DFT results

the study of adsorption in HSE06 (starting from r2SCAN's structures) run on trigonal Mg₂CdO₃(10-12) surface (P-3m1) finished: OH adsorption energy (HSE06) = 2.01 eV
r2SCAN run on matlockite-type BaClF (P4/nmm) finished: magnetic moment = 0.00 μ_B/atom
r2SCAN run on rhombohedral Zr₄Al₂S (R-3m) finished: magnetic moment = 0.00 μ_B/atom
r2SCAN run on cubic Mn₃SnC (Pm-3m) finished: energy cost of the most favourable interchange of two atoms of different species = 3.12 eV
r2SCAN+rVV10 run on trigonal TiTaN (P3m1) finished: atomic volume = 12.7 Å^3/atom
r2SCAN run on monoclinic Ba₅PbTa₃₆O₉₆ (C2) finished: theoretical bandgap = 2.82 eV
r2SCAN run on hexagonal LaPd₅ (P6/mmm) finished: K0 = 140 GPa
r2SCAN run on triclinic Cu₈Ga₇TcO₁₆ (P1) (remark: the magnetic order is undecided) finished: largest local moment = 0.79 Bohr magnetons, magnetic polarization J = 0.06 T, magnetic energy difference ΔE = E_other − EFM (lowest-energy other order) = -2 meV per magnetic atom
r2SCAN+rVV10 run on Hg6Tl2Te (C2/c) finished: E_f = -0.07 eV per atom
HSE06 run on Cs7RbMg4(SeO4)8·24H2O (P1) finished: theoretical bandgap = 6.19 eV
r2SCAN+rVV10 run on monoclinic CdC₄HO₄N₃·2H₂O (P2₁/c) finished: K0 = 29 GPa
r2SCAN run on tetragonal Fe₇Al(100) surface (I4/mmm) finished: E_vac − EF = 4.77 eV
r2SCAN+U run on NiCoO3 (P-1) finished: magnetic moment = 0.00 μ_B/atom
HSE06 run on monoclinic Ba₂Ti₃Ta₄O₁₈ (P2₁/c) finished: theoretical smallest direct band-gap energy Eg,dir = 4.63 eV
band alignment in G0W0 (on r2SCAN's bands) run on ScP5 (P21/m), (100) surface finished: E_vac − E_VBM at the G0W0 level = 5.64 eV, electron affinity from one-shot GW = 5.02 eV, G0W0 valence band offset (hole barrier) from InP at the most stable surface = -0.34 eV, minimum carrier injection barrier from InP in G0W0 = -0.49 eV, ΔEc relative to InP (G0W0, most stable surface) = -0.49 eV
a learned potential, on slabs that it relaxed and DFT didn't run on tetragonal Ti₅Cu₃ (P4/mmm) finished: average surface energy of the equilibrium crystal shape from slabs relaxed with a machine-learned potential rather than DFT = 2.24 J/m², relative area of the predominant {hkl} family on the equilibrium crystal shape (ECS), from MLIP-optimized slabs without DFT reoptimization = 30 %, flatness of the equilibrium crystal shape from slabs relaxed with a machine-learning potential rather than DFT = 1.101, elongation of the equilibrium crystal shape from slabs relaxed with a machine-learned potential rather than DFT = 1, Wulff shape sphericity (MLIP-relaxed slabs, no DFT relaxation) = 0.97
r2SCAN run on Y7MoNi8Bi8 (F-43m), (110) surface finished: γ_surf = 1.04 J/m²
r2SCAN run on Na4Hf2Si3O12 (R-3c) finished: EST(h⁺) = 0.751 eV, energy of the self-trapped hole level above the valence band maximum = 2.32 eV
r2SCAN run on Ho2Pd3Al9 (Cmcm) (remark: 4f levels left out) finished: theoretical bandgap = 0.00 eV
r2SCAN run on Bi16FeSn15O56 (P-1) finished: atomic volume = 13.7 Å^3/atom
r2SCAN run on rhombohedral Sr₄Ti₃Nb₂O₁₅ (R-3m) finished: shear modulus μ = 116 GPa, Young modulus = 291 GPa
r2SCAN+rVV10 run on hexagonal Sc₂BiTe(10-12) surface (P-6m2) finished: γ_surf = 0.96 J/m²
r2SCAN run on rhombohedral TiTaC₂(10-14) surface (R-3m) (remark: on (10−14), with the saddle 0.10 eV below the gas) finished: r2SCAN activation energy for H₂O dissociation from the gas phase = 0.00 eV
r2SCAN run on NaLi3GeO4 (I4/m) finished: E_f = -2.08 eV per atom
r2SCAN run on β-tin Ge, NM calculation finished: atomic volume = 18.7 Å^3/atom; vs measured: Ge (Fd-3m): volume 22.63 Å³/atom (298 K, diffraction)
a hydrogen-like model (on r2SCAN+rVV10's band mass) run on monoclinic Ag₂CdSnSe₃S (Cm), Ag self-interstitial (remark: a hydrogen-like estimate) finished: donor ionisation energy (EC − ED) = 0.01 eV, ionisation energy of the defect's deepest level with respect to the closer band edge = 0.01 eV
HSE06 run on rhombohedral Ba₇Ti₂Nb₄O₂₁ (R-3m) finished: theoretical bandgap = 4.03 eV
PBEsol run on hexagonal La₃MgBi₅(10-10) surface (P6₃/mcm) finished: E_vac − EF = 3.84 eV
r2SCAN run on triclinic CoNi₇Si₈ (P-1), P interstitial defect finished: volume change on inserting one P atom = 18.3 Å3, net cell magnetic moment change ΔM for one added P atom = 0.00 Bohr magnetons
r2SCAN run on CaCrO4 (I41/amd) finished: magnetic moment = 0.00 μ_B/atom
r2SCAN run on Zr6Co23 (Fm-3m) finished: largest local moment = 2.15 Bohr magnetons, magnetic polarization J = 1.02 T, magnitude of the spin polarization at the Fermi level = 23 %, magnetic energy difference ΔE = E_other − EFM (lowest-energy other order) = 54 meV per magnetic atom
r2SCAN+rVV10 run on orthorhombic BiSbS₃ (Pnma), neutral missing S atom, S-rich limit finished: E_form = 1.85 eV